Computed values

La10OSe14 (I41/acd) / BLYP / lattice constant a: 16.328 Å / lattice constant c: 21.686 Å [lab value: a = 15.92, c = 21.065 Å (293 K, diffraction)]
scheelite F4LiLu / DFT-LDA / formation energy: -3.96 eV/atom
rhombohedral Br3Cr / revPBE+D3 (remark: D3 may have made this false) / lattice constant a: 6.269 Å / lattice constant c: 17.881 Å [lab value: a = 6.26 Å (hR8)]
zinc-blende InP (F-43m) / r2SCAN+rVV10 (remark: of the electrons alone, at long wavelengths) / refractive index: 3.10 / birefringence: 0.000 [lab value: refractive index = 3.45 (at the band-gap energy)]
orthorhombic PRe2 (Pnma, No. 62) / DFT-LDA / formation energy: -0.37 eV/atom
marcasite FeTe2 (Pnnm, No. 58) / PBE+U / spin moment of Fe: 3.40 μB
trigonal Cd2EuP2 (P-3m1, No. 164) / BLYP / lattice constant a: 4.453 Å / lattice constant c: 7.311 Å [lab value: a = 4.325, c = 7.177 Å (trigonal CaAl2Si2-type, 298 K, XRD)]
auricupride (AuCu3) / r2SCAN+rVV10 / volume: 12.8 Å³/atom [lab value: volume = 13.08 Å³/atom (diffraction)]
chalcopyrite AgFeSe2 (I-42d), on the r2SCAN structure / HISS / calculated band gap: 2.06 eV [lab value: band gap = 0.23 eV (chalcopyrite)]
diamond cubic Si (Fd-3m) / revTPSS / TO phonon at Γ: 513 cm⁻¹ / LO phonon at Γ: 513 cm⁻¹ [lab value: zone-centre TO phonon = 521 cm⁻¹ (diamond, single crystal, unstressed, Raman), zone-centre LO phonon = 520 cm⁻¹ (single crystal, wafer substrate, Raman)]
cubic KNbO3 / optB86b-vdW / calculated band gap: 1.55 eV
orthorhombic Ba2In2Se5 (Pbca, No. 61) / BLYP / volume: 34.9 Å³/atom [lab value: volume = 30.57 Å³/atom (diffraction)]
lillianite Bi2Pb3S6 / MS2 / lattice constant a: 4.083 Å / lattice constant b: 13.400 Å / lattice constant c: 20.706 Å [lab value: a = 4.09, b = 13.58, c = 20.51 Å (diffraction, on the paper's own axes)]
Mo / optB86b-vdW / isotropic shear modulus: 122 GPa / isotropic Young's modulus: 318 GPa / isotropic Poisson's ratio: 0.304 / elastic constant C11: 476 GPa / elastic constant C12: 168 GPa / elastic constant C13: 168 GPa [lab value: shear modulus = 119.64 GPa (polycrystal, 298 K), Young's modulus = 343 GPa (bcc), Poisson's ratio = 0.293 (fiber), C11 = 450 GPa (bcc), C12 = 176 GPa (single crystal, 293 K, ultrasonic)]
cubic NiS2 / rev-vdW-DF2 / bulk modulus: 103 GPa [lab value: bulk modulus = 109 GPa (vaesite, isothermal, linear P-V fit to 4 GPa, static compression)]
rutile GeO2 (P42/mnm) / vdW-DF-cx / formation energy: -1.78 eV/atom [lab value: formation enthalpy = -580.1 kJ/mol (298.15 K)]